Simulation summary

Task: estimate the MACE-MPA-0 (machine-learned potential) result for PtS (P42/mmc) (+3% biaxial strain in the (100) plane) (remark: without LO-TO splitting).
Answer: highest Γ-point phonon frequency 361 cm-1

Q: What does SevenNet-l3i5 (machine-learned potential) give for orthorhombic Ge<sub>2</sub>ZrNbO<sub>6</sub> (Pmm2) (remark: without LO-TO splitting)?
A: The highest Γ-point phonon frequency is 625 cm-1.

Q: What does PET-MAD-S 1.6 (machine-learned potential) give for LaRh3Si2 (P6/mmm) (remark: without LO-TO splitting)?
A: The highest Γ-point phonon frequency is 377 cm-1.

Task: estimate the PET-OMat-S (machine-learned potential) result for monoclinic BiFe<sub>2</sub>SbO<sub>6</sub> (Cm) (remark: without LO-TO splitting).
Answer: highest Γ-point phonon frequency 686 cm-1

Task: estimate the r2SCAN result for orthorhombic nickel monosilicide (NiSi) (Pmmn) (+2.4% [010] uniaxial strain) (remark: without LO-TO splitting).
Answer: highest Γ-point phonon frequency 418 cm-1
Experimentally, NiSi (Pnma) has a highest zone-centre phonon of 398 cm⁻¹ (film, Raman scattering at room temperature).

Q: What does PBEsol give for hexagonal gallium nitride (GaN) (P6<sub>3</sub>/mmc) (remark: without LO-TO splitting)?
A: The highest Γ-point phonon frequency is 599 cm-1.
Experimentally, GaN (F-43m) has a highest zone-centre phonon of 552 cm⁻¹.

Q: What does PBEsol give for In2GaP3 (Imm2) (remark: without LO-TO splitting)?
A: The highest Γ-point phonon frequency is 361 cm-1.

Task: estimate the LDA result for TiGeC2 (P63mc) (+0.8% biaxial strain in the (0001) plane) (remark: without LO-TO splitting).
Answer: highest Γ-point phonon frequency 764 cm-1

Task: estimate the MACE-MPA-0 (machine-learned potential) result for ruthenium (Ru) (remark: without LO-TO splitting).
Answer: highest Γ-point phonon frequency 201 cm-1

Q: What does LDA give for 4H-zinc sulfide (remark: without LO-TO splitting)?
A: The highest Γ-point phonon frequency is 370 cm-1.
When ZnS (F-43m) is measured, the highest zone-centre phonon is 278 cm⁻¹ (at 16 K, by Raman scattering).

Task: estimate the LDA result for a 2D sheet of molybdenum ditelluride (MoTe<sub>2</sub>) (remark: without LO-TO splitting).
Answer: highest Γ-point phonon frequency 296 cm-1

Q: What does SevenNet-0 (machine-learned potential) give for gallium antimonide (GaSb) (+3% biaxial strain in (001), no Poisson relaxation) (remark: without LO-TO splitting)?
A: The highest Γ-point phonon frequency is 167 cm-1.
When GaSb (F-43m) is measured, the highest zone-centre phonon is 226 cm⁻¹ (by Raman scattering, on a bulk sample).

Q: What does PBEsol give for monoclinic GeSi<sub>7</sub>C<sub>8</sub> (Pm) (constrained to the SnSi<sub>7</sub>C<sub>8</sub> lattice) (remark: without LO-TO splitting)?
A: The highest Γ-point phonon frequency is 853 cm-1.

Task: estimate the MACE-MPA-0+D3(BJ) (machine-learned potential) result for HfZr2SiO8 (I-4) (remark: without LO-TO splitting).
Answer: highest Γ-point phonon frequency 783 cm-1

Task: estimate the PBEsol result for rhombohedral In<sub>3</sub>AlP<sub>4</sub> (R3m) (+2% equibiaxial strain in (0001)) (remark: without LO-TO splitting).
Answer: highest Γ-point phonon frequency 424 cm-1

Task: estimate the MACE-MPA-0 (machine-learned potential) result for half-Heusler ZrCoBi (-1% [001] uniaxial strain) (remark: without LO-TO splitting).
Answer: highest Γ-point phonon frequency 226 cm-1

Q: What does MEAM (force field) give for hexagonal close-packed lithium (shear strain of +5.4% between the [11-20] and [1-100] directions) (remark: without LO-TO splitting)?
A: The highest Γ-point phonon frequency is 252 cm-1.

Task: estimate the PET-OMat-S (machine-learned potential) result for tetragonal TaWRh<sub>6</sub> (P4/mmm) (remark: without LO-TO splitting).
Answer: highest Γ-point phonon frequency 218 cm-1

Q: What does CHGNet 0.3.0 (machine-learned potential) give for tetragonal InGa<sub>2</sub>N<sub>3</sub> (I-4m2) (+2% biaxial strain in (001), no Poisson relaxation) (remark: without LO-TO splitting)?
A: The highest Γ-point phonon frequency is 475 cm-1.

Q: What does LDA give for orthorhombic MgCdF<sub>4</sub> (Cmmm) (+1.5% equibiaxial strain in (010)) (remark: without LO-TO splitting)?
A: The highest Γ-point phonon frequency is 499 cm-1.

Task: estimate the r2SCAN result for GeSi2 (Imm2) (-0.8% biaxial strain in the (001) plane) (remark: without LO-TO splitting).
Answer: highest Γ-point phonon frequency 492 cm-1

Task: estimate the SevenNet-l3i5 (machine-learned potential) result for tetragonal ScYN<sub>2</sub> (P4/mmm) (remark: without LO-TO splitting).
Answer: highest Γ-point phonon frequency 506 cm-1

Q: What does CHGNet 0.3.0 (machine-learned potential) give for SnSi7 (Amm2) (-2% biaxial strain in the (001) plane) (remark: without LO-TO splitting)?
A: The highest Γ-point phonon frequency is 406 cm-1.

Q: What does MACE-MPA-0 (machine-learned potential) give for Ta3CB2 (Amm2) (remark: without LO-TO splitting)?
A: The highest Γ-point phonon frequency is 798 cm-1.

Task: estimate the r2SCAN result for tetragonal GaAl<sub>2</sub>Sb<sub>3</sub> (I-4m2) (remark: without LO-TO splitting).
Answer: highest Γ-point phonon frequency 340 cm-1

Task: estimate the MACE-MPA-0+D3(BJ) (machine-learned potential) result for tetragonal Zn<sub>2</sub>SeTe (P-4m2) (remark: without LO-TO splitting).
Answer: highest Γ-point phonon frequency 195 cm-1

Task: estimate the PBE result for cubic V<sub>2</sub>ReRu (Fm-3m) (remark: without LO-TO splitting).
Answer: highest Γ-point phonon frequency 241 cm-1

Task: estimate the SevenNet-l3i5 (machine-learned potential) result for hexagonal Hf<sub>6</sub>BiSb (P-6m2) (remark: without LO-TO splitting).
Answer: highest Γ-point phonon frequency 122 cm-1

Q: What does PBEsol give for tetragonal Al<sub>2</sub>PAs (P-4m2) (shear strain of +5.4% between the [100] and [001] directions) (remark: without LO-TO splitting)?
A: The highest Γ-point phonon frequency is 418 cm-1.

Task: estimate the MACE-MPA-0 (machine-learned potential) result for tetragonal SrFePbBi (I4/mmm) (remark: not the ground state; without LO-TO splitting).
Answer: highest Γ-point phonon frequency 173 cm-1

Q: What does PET-OMAD-S+D3(BJ) (machine-learned potential) give for trigonal Al<sub>4</sub>Se<sub>3</sub>S (P3m1) (remark: without LO-TO splitting)?
A: The highest Γ-point phonon frequency is 467 cm-1.

Q: What does SevenNet-0 (machine-learned potential) give for cubic Mg<sub>2</sub>OsH<sub>6</sub> (Fm-3m) (+2% biaxial strain in (111), no Poisson relaxation) (remark: without LO-TO splitting)?
A: The highest Γ-point phonon frequency is 2289 cm-1.